crystal; space group; system; expt.; method; remark; result
ordered In0.5Ga0.5S0.75Se0.25; P3m1; -; -; PET-MAD-S 1.6+D3(BJ) (machine-learned potential); -; K_0 34 GPa
silver; Im-3m; -; -; revPBE+SOC; -; "electronic DOS in a window of about ±0.2 eV centered on the Fermi energy 0.281 states/eV per atom; mean magnitude of the group velocity on the Fermi surface 13.80 10⁵ m/s"
hexagonal delafossite copper scandium oxide; -; -; -; PBEsol; without LO-TO splitting; maximum zone-center phonon frequency (no LO-TO splitting) 740 cm-1
rocksalt indium nitride; Fm-3m; on the lattice of ScN; InN (rock-salt, Fm-3m): bulk modulus = 163 GPa (high-pressure phase, zero-pressure value, energy-dispersive XRD); MACE-MPA-0 (machine-learned potential); -; K_0 321 GPa
Si3C; R3m; -; -; GFN1-xTB (tight binding); "doubtful: it relaxed to a cell whose proportions differ from the given one's by over 8%; without LO-TO splitting"; maximum zone-center phonon frequency (no LO-TO splitting) 636 cm-1
FePtNi6; P4/mmm; +0.5% biaxial strain in the (110) plane; -; EAM (force field); -; "strain energy 0.551 meV/atom; mean in-plane stress (negative in compression) 1.570 GPa"
C15 ZrV2; Fd-3m; -; volume = 17.01 Å³/atom (diffraction); PBEsol; -; mean atomic volume 15.9 Å³ per atom
PbSrSn2O6; I-42m; -; -; HSE06@PBE; -; theoretical minimum direct band gap 3.141 eV
Nb7Mn6B8; P6/m; -; -; PBE; -; largest atomic spin magnetic moment 0.140 μ_B
cadmium telluride; -; -; band gap = 1.45 eV (cubic); LDA (VWN); -; theoretical minimum direct band gap 0.322 eV
ZrSSe; P3m1; -; -; rev-vdW-DF2; -; theoretical minimum direct band gap 1.183 eV
rocksalt niobium carbide; -; -; volume = 11.16 Å³/atom (diffraction); PBE; -; mean atomic volume 11.2 Å³ per atom